SbGaSeTe2 [R3m], at 1 GPa by vdW-DF-C09 -> cell volume per atom 27 Å³ per atom
LaPtPd2Ga2 [Cmmm] by PET-OMat-S (machine-learned potential) -> cell volume per atom 19 Å³ per atom
Sr2PdAg [P21/m] by DFT (r2SCAN) -> cell volume per atom 29 Å³ per atom
Sc₂Te₃ [R-3c] by DFT-PBEsol -> cell volume per atom 29 Å³ per atom; vs measured: Sc2Te3 (Fddd): volume = 29.41 Å³/atom (298 K, diffraction)
CaFeOTe [P2₁/m], +1% biaxial strain in the (001) plane by DFT (r2SCAN) -> cell volume per atom 21 Å³ per atom
21H-SiC [P3m1], +2% biaxial strain in the (0001) plane by SevenNet-0 (machine-learned potential) -> cell volume per atom 11 Å³ per atom; vs measured: unstrained SiC (27-layer polytype, R3m): volume = 10.34 Å³/atom (diffraction)
Co₄Pd₃Ni₃ [P3m1] by DFT-PBEsol -> cell volume per atom 12 Å³ per atom
Cd₄OTe₃ [P3m1] by DFT (r2SCAN) -> cell volume per atom 30 Å³ per atom
KAg₃CdC₆N₆ [P312], +1% biaxial strain in the (0001) plane by DFT-PBEsol -> cell volume per atom 20 Å³ per atom
Cd₂BO₃F [R-3c] by hybrid DFT (HSE06) -> cell volume per atom 21 Å³ per atom
MgSiN₂ [Cm] by TPSS -> cell volume per atom 11 Å³ per atom
MgLa2Cu3Al4 [P-4m2], -1.2% biaxial strain in the (100) plane by PET-OMat-S (machine-learned potential) -> cell volume per atom 20 Å³ per atom